Q: What does PBE give for SnSi3O8 (C2/m)?
A: The a is 8.666 Å, the b is 5.712 Å, the lattice constant c is 4.399 Å and the β (conventional cell) is 91.74 deg.

Q: What does PBEsol give for Ir2PtPdSi4 (Pm)?
A: The a is 5.422 Å, the b is 3.524 Å and the lattice constant c is 6.027 Å.

Q: What does PBEsol give for SiGe7 (P-43m)?
A: The a is 5.649 Å.

Q: What does PBE give for silicon replacing aluminum (Si_Al) in VCr2AlO6 (R3) (1/4 substitution) (remark: not the ground state)?
A: The a is 4.983 Å, the lattice constant c is 13.55 Å, the avg. dopant–NN distance (6 neighbors) is 1.838 Å and the atomic volume change ΔΩ/Ω0 is -0.137 %.

Task: estimate the r2SCAN result for Hf5ZrN6 (P2/m).
Answer: a 5.551 Å, b 3.194 Å, lattice constant c 7.841 Å and β (conventional cell) 90.11 deg

Task: estimate the PBEsol result for a free-standing 2D crystal of GeCrTe3.
Answer: a 6.777 Å, mean NN distance 2.582 Å, separation of the outermost nuclei along the surface normal 3.399 Å and average bond length from Ge to its 4 closest atoms 2.546 Å

Q: What does r2SCAN give for La substituting for Sc in ScBiO3 (R3c) (1 in 6)?
A: The a is 5.847 Å, the lattice constant c is 14.62 Å, the avg. dopant–NN distance (6 neighbors) is 2.386 Å and the atomic volume change ΔΩ/Ω0 is 4.517 %.

Task: estimate the LDA result for indium replacing germanium (In_Ge) in GeSi2O6 (C2) (1/4 substitution).
Answer: a 8.760 Å, b 4.818 Å, lattice constant c 5.484 Å, avg. dopant–NN distance (4 neighbors) 1.997 Å and atomic volume change ΔΩ/Ω0 2.851 %

Task: estimate the PBE result for arsenic replacing sulfur (As_S) in sulvanite copper tantalum sulfide (1/16 substitution).
Answer: a 5.579 Å, avg. dopant–NN distance (4 neighbors) 2.468 Å and atomic volume change ΔΩ/Ω0 0.664 %

Q: What does PBE+D3(BJ) give for chlorine replacing sulfur (Cl_S) (site 2 of 2) in 4H-tin disulfide (P63mc) (Cl doping level: 6.25%)?
A: The a is 3.686 Å, the lattice constant c is 11.63 Å, the avg. dopant–NN distance (3 neighbors) is 2.753 Å and the atomic volume change ΔΩ/Ω0 is 0.996 %.

Task: estimate the PBE result for B1 lanthanum monotelluride.
Answer: a 6.488 Å
In the lab, it shows a = 6.429 Å (NaCl type).

Q: What does r2SCAN give for gallium replacing tin (Ga_Sn) in LN-type zinc metastannate (1/8 substitution)?
A: The a is 5.250 Å, the lattice constant c is 14.01 Å, the avg. dopant–NN distance (6 neighbors) is 2.024 Å and the atomic volume change ΔΩ/Ω0 is -1.391 %.

Task: estimate the r2SCAN result for CuAu-type InGaAs2.
Answer: a 4.152 Å and lattice constant c 5.923 Å

Q: What does PBEsol give for gold replacing cadmium (Au_Cd) in SrPdCdGa2 (Cmme) (1/6 substitution)?
A: The a is 6.233 Å, the b is 6.242 Å, the lattice constant c is 10.78 Å, the avg. dopant–NN distance (8 neighbors) is 2.898 Å and the atomic volume change ΔΩ/Ω0 is -0.914 %.

Q: What does PBE give for selenium replacing arsenic (Se_As) in a sheet of Zn2AsBr (1/9 substitution)?
A: The a is 4.169 Å, the separation of the outermost nuclei along the surface normal is 3.723 Å, the avg. dopant–NN distance (4 neighbors) is 2.490 Å and the relative variation of the area per atom is 0.412 %.

Task: estimate the PBEsol result for HfGeTe4 (Cmc21).
Answer: a 3.952 Å, b 15.83 Å, lattice constant c 10.85 Å, crystal density 7.451 g/cm^3, mean NN distance 2.730 Å and minimum distance between any two atoms 2.677 Å
In the lab, it shows a = 3.979, b = 15.953, c = 10.973 Å (290 K, diffraction, on the paper's own axes) and a density of 7.35 g/cm³ (orthorhombic, 113 K, X-ray density).